{"formula": "rhombohedral BSiAsN4", "sg": "No. 146", "xc": "DFT-HSE06", "cell volume per atom [A^3/atom]": 12.8}
{"formula": "orthorhombic Ti2Fe7", "sg": "No. 69", "xc": "EAM (force field)", "cell volume per atom [A^3/atom]": 12.9}
{"formula": "rhombohedral Hg2Zn3S2Te3", "sg": "No. 160", "xc": "MACE-MPA-0 (machine-learned potential)", "cell volume per atom [A^3/atom]": 28.7}
{"formula": "tetragonal MgMnCu4Zn2", "sg": "No. 123", "xc": "PET-OMat-S (machine-learned potential)", "cell volume per atom [A^3/atom]": 13.4}
{"formula": "orthorhombic Ir2Pd2CoNi3Si4", "sg": "No. 42", "xc": "DFT-HSE06", "cell volume per atom [A^3/atom]": 12.2}
{"formula": "triclinic C12H12Cl4AuN2", "sg": "No. 2", "xc": "rVV10", "cell volume per atom [A^3/atom]": 11.7}
{"formula": "FeIrPtGa", "sg": "F-43m", "xc": "SevenNet-0 (machine-learned potential)", "cell volume per atom [A^3/atom]": 14.3}
{"formula": "tetragonal germanium(IV) bromide", "sg": "No. 121", "case": "at 4.5 GPa", "xc": "r2SCAN+D3(BJ)", "cell volume per atom [A^3/atom]": 26.7, "experiment": "GeBr4 (P21/c) at ambient pressure: volume 34.68 Å³/atom (93 K, diffraction)"}
{"formula": "monoclinic Cd4HfGeO8", "sg": "No. 12", "xc": "DFT-PBEsol", "cell volume per atom [A^3/atom]": 13.4}
{"formula": "tetragonal UPt5Al2", "sg": "No. 139", "xc": "DFT (LDA)", "cell volume per atom [A^3/atom]": 15.5}
{"formula": "orthorhombic ZnSnP14", "sg": "No. 62", "xc": "DFT-PBEsol", "cell volume per atom [A^3/atom]": 19.3}
{"formula": "Sr2Ag2CoO2Se2", "sg": "I4/mmm", "xc": "DFT-HSE06", "cell volume per atom [A^3/atom]": 18.4}
{"formula": "fcc iron", "case": "-1% uniaxial strain along [110]", "xc": "MEAM (force field)", "cell volume per atom [A^3/atom]": 11.7, "experiment": "unstrained Fe (Fm-3m): volume 11.89 Å³/atom (diffraction)"}
{"formula": "hexagonal TiCo6Ge6", "sg": "No. 191", "xc": "DFT-PBEsol", "cell volume per atom [A^3/atom]": 12.5}
{"formula": "orthorhombic CsBaI3", "sg": "No. 63", "xc": "DFT-HSE06", "cell volume per atom [A^3/atom]": 53.9}
{"formula": "C14H18Br2At2N2", "sg": "P-1", "case": "at 3 GPa", "xc": "DFT-PBEsol", "cell volume per atom [A^3/atom]": 10.3}
{"formula": "hexagonal ScAl2Ga6", "sg": "No. 191", "xc": "vdW-DF3-opt2", "cell volume per atom [A^3/atom]": 17.7}
{"formula": "Li2HgSiS2Se2", "sg": "Fmm2", "xc": "revTPSS", "cell volume per atom [A^3/atom]": 22.5}
{"formula": "zinc-blende Si0.5Sn0.5", "xc": "DFT-r2SCAN", "cell volume per atom [A^3/atom]": 27.2}
{"formula": "tetragonal Na2CuSbS4", "sg": "No. 121", "xc": "DFT-PBEsol", "cell volume per atom [A^3/atom]": 24.0}
{"formula": "monoclinic SbAs5S3Se6", "sg": "No. 8", "xc": "PET-OMAD-S+D3(BJ) (machine-learned potential)", "cell volume per atom [A^3/atom]": 20.9}
{"formula": "Fe4PtPd", "sg": "F-43m", "case": "+1% uniaxial strain along [001]", "xc": "DFT-PBEsol", "cell volume per atom [A^3/atom]": 12.3}
{"formula": "SrSnO3", "sg": "Imma", "case": "-1% biaxial strain in the (100) plane", "xc": "DFT-HSE06", "cell volume per atom [A^3/atom]": 13.1, "experiment": "unstrained SrSnO3 (Pnma): volume 13.07 Å³/atom (diffraction)"}
{"formula": "rhombohedral LaYScAlO6", "sg": "No. 146", "case": "-1.5% uniaxial strain along [11-20]", "xc": "DFT (LDA)", "cell volume per atom [A^3/atom]": 11.9}
{"formula": "trigonal PbCo2F6", "sg": "No. 162", "xc": "DFT-r2SCAN", "cell volume per atom [A^3/atom]": 14.5}
{"formula": "cubic Cr6InP", "sg": "No. 200", "xc": "r2SCAN+rVV10", "cell volume per atom [A^3/atom]": 12.3}
{"formula": "monoclinic NiWSe4", "sg": "No. 13", "case": "-1.5% uniaxial strain along [100]", "xc": "DFT-PBEsol", "cell volume per atom [A^3/atom]": 18.4}
{"formula": "tetragonal CrFe2Rh", "sg": "No. 139", "xc": "DFT-PBEsol", "remark": "doubtful", "cell volume per atom [A^3/atom]": 11.8}
{"formula": "monoclinic Sn2H2Cl4", "sg": "No. 14", "case": "at 1.5 GPa", "xc": "r2SCAN+rVV10", "cell volume per atom [A^3/atom]": 22.1}
{"formula": "cubic ScPtCuTl", "sg": "No. 216", "xc": "DFT (LDA)", "cell volume per atom [A^3/atom]": 16.5}
{"formula": "monoclinic C11H7N", "sg": "No. 4", "case": "+0.75% biaxial strain in the (001) plane", "xc": "PET-MAD-S 1.6+D3(BJ) (machine-learned potential)", "cell volume per atom [A^3/atom]": 10.2, "experiment": "unstrained C11H7N (P21): volume 10.20 Å³/atom (100 K, diffraction)"}
{"formula": "rhombohedral MgCrIn4Se8", "sg": "No. 160", "xc": "DFT-PBEsol", "cell volume per atom [A^3/atom]": 25.2}